How well do first-principles methods describe RbMn(CN)3 (P21/c)?

Volume
- calculated, r2SCAN meta-GGA: 16.71 Å³/atom
- expt.: 17.48 Å³/atom (293 K, diffraction)